Simulation summary

- Cu₆F₄₂MnSb₆Ti [R-3, no. 148]: hybrid DFT (HSE06) calculated band gap 0.78 eV
- Mg4ZnO5 [I4/m]: hybrid DFT (HSE06) calculated band gap 5.21 eV
- SrTe₄Zn₃ [I-42m, no. 121]: hybrid DFT (HSE06) calculated band gap 1.86 eV
- AgF₄Rb [I4/mcm, no. 140]: hybrid DFT (HSE06) calculated band gap 3.93 eV
- O₃₃Ta₁₃ [C2, no. 5]: hybrid DFT (HSE06) calculated band gap 2.18 eV
- Ag₂C₂CaO₆ [R-3, no. 148]: hybrid DFT (HSE06) calculated band gap 3.29 eV
- ordered Ba₁.₅Sr₁.₅GaN₃ [P-6, no. 174]: hybrid DFT (HSE06) calculated band gap 1.12 eV
- CuO₂Y [P2₁/m, no. 11]: r2SCANh calculated band gap 2.55 eV [experiment: CuO2Y (phase not stated): optical gap 3.5 eV]
- O₇S₂Ti₃Y₂ [Cmc2₁, no. 36]: DFT (r2SCAN) calculated band gap 1.18 eV
- Ca₂O₂₄S₆SbSn [R3, no. 146], nonmagnetic calculation: r2SCANh calculated band gap 2.62 eV
- OS₅Te₂₄Zn₃₀ [C2, no. 5]: HSEsol calculated band gap 1.38 eV
- HfO2 [P42/nmc]: hybrid DFT (HSE06) calculated band gap 6.34 eV [experiment: HfO2 (P21/c): band gap 5.9 eV]
- As₇Cs₆RbS₁₅Si [P1, no. 1]: hybrid DFT (HSE06) calculated band gap 2.71 eV
- CaCu₂O₄ [P4₂/mmc, no. 131]: DFT (r2SCAN) calculated band gap 0.94 eV
- CuV [P4/nmm, no. 129]: hybrid DFT (HSE06) calculated band gap 0.00 eV
- Tm2Hf2O7 [Ama2]: hybrid DFT (HSE06) (remark: 4f levels left out) calculated band gap 5.35 eV
- Ca5O4S [R-3m]: hybrid DFT (HSE06) calculated band gap 2.95 eV
- BCNa [P6₃/mmc, no. 194]: GW (G0W0@r2SCAN) calculated band gap 1.66 eV
- KSr2LaGe2Se2S6 [P21/m]: DFT-PBEsol calculated band gap 1.88 eV
- Ga₃RbTe₄ [Cm, no. 8]: hybrid DFT (HSE06) calculated band gap 1.36 eV
- CaSnO3 [R-3]: B3LYP calculated band gap 4.92 eV [experiment: band gap 4.4 eV (powder, optical absorption)]
- AuC₁₂F₂₃ [P1, no. 1], nonmagnetic calculation: rev-vdW-DF2 calculated band gap 2.56 eV
- Ag₁₅N₃₂P₁₅SiZn [I-4, no. 82]: r2SCANh calculated band gap 3.13 eV
- S₈Se₈TiW₇ [P3m1, no. 156]: hybrid DFT (HSE06) calculated band gap 0.00 eV